Computed values

B2 TiRu in Pm-3m, at 4 GPa; r2SCAN; V/N 14.2 Å3/atom [expt.: TiRu (Pm-3m) at ambient pressure: volume 14.47 Å³/atom (diffraction)]
InBTeF₄ in F4̄3m, no. 216; PBE (remark: doubtful: it includes the strain energy of another functional's geometry); ΔHf -1.91 eV atom⁻¹
CoCu2 in Fm-3m; PBE; ΔHf 0.68 eV atom⁻¹
Ni₃SO₆ in R3, no. 146; PBEsol (remark: not the ground state); V/N 9.0 Å3/atom
HfZrSn₂S₈, 2D sheet; PBE; ionization potential 6.49 eV
Na₂TiMoO₆ in R3, no. 146, biaxially strained by -1.5% in the (0001) plane; PBEsol; out-of-plane strain normal to (0001) 1.012 %
galena (PbS) in Fm3̄m, no. 225, +2.4% [001] uniaxial strain, lateral dimensions fixed; PET-OMat-S (machine-learned potential); energy relative to the unstrained structure 5.132 meV atom⁻¹; uniaxial normal stress (compression negative) 2.421 GPa
Ba₂SnTiO₆ in P4/mmm, no. 123, at a pressure of 8 GPa; PBE; V/N 13.2 Å3/atom
Al₅B₂N₇ in R3m, no. 160; r2SCAN; calculated minimum vertical band gap 4.447 eV
Nb3Ru6Co2Ni in Pmm2, at 4 GPa; PBE; electronic density of states near the Fermi level (within about 0.4 eV) 0.998 states/eV per atom
Zn₄TeO₇ in F4̄3m, no. 216; LDA; ΔHf -1.53 eV atom⁻¹
NbWCN in P3m1, no. 156; MACE-MPA-0 (machine-learned potential); V/N 10.7 Å3/atom
Pb₂InPO₆ in P4/mmm, no. 123; MACE-MPA-0 (machine-learned potential); second-order elastic constant C44 41.92 GPa; νH 0.308; polycrystalline longitudinal sound velocity 4.902 km s⁻¹; transverse elastic wave velocity in the polycrystal 2.583 km s⁻¹; elastic Debye temperature θD 365.6 K
PbCd₃Se₂Te₂ in Pm, no. 6, biaxially strained by -2.4% in the (010) plane; SevenNet-l3i5 (machine-learned potential); energy relative to the unstrained structure 5.672 meV atom⁻¹; half-trace of the in-plane stress tensor (compression negative) -0.999 GPa
WPI, sheet, +3% biaxial strain in its plane; PBE (remark: doubtful); work function φ 3.34 eV
CoGe in R3̄m, no. 166; PBEsol; magnetization M 0.12 μB per atom
Tl2InSbS4 in P-42c; PBE; ΔHf -0.23 eV atom⁻¹
Rb₃V₂O₂F₇ in C2/c, no. 15; PBE+U; V/N 17.6 Å3/atom
Bi₂InGaO₆ in P6̄m2, no. 187, at a pressure of 6 GPa; PBE; electron effective mass m* 0.39 m_0
MgZn₂O₃ in Imm2, no. 44, +1.2% strain applied along the [001] axis; rigid-ion Morse (force field); V/N 11.8 Å3/atom
Ag₆Cr₂GeF₁₈ in P321, no. 150; r2SCAN; largest on-site spin moment 2.760 μ_B
HfMoTi2O8 in Pmmm; PBEsol; magnetization M 0.16 μB per atom
GeSi₁₁ in Cm, no. 8, biaxially strained by +2.4% in the (001) plane; PBE (remark: doubtful: the gap is so narrow that the bands may be inverted); hole eff. mass (directional harmonic avg.) 0.194 m_0
GeSb₂STe₃, 2D sheet; PBEsol (remark: doubtful: the k-points may have missed a band edge, or a crossing of bands); hole eff. mass (directional harmonic avg.) 0.177 m_0